C4H8Cl3NO (Cc): theory against experiment

Volume: calculated: r²SCAN+rVV10 11.91 Å³/atom | expt.: 12.95 Å³/atom (185 K, diffraction)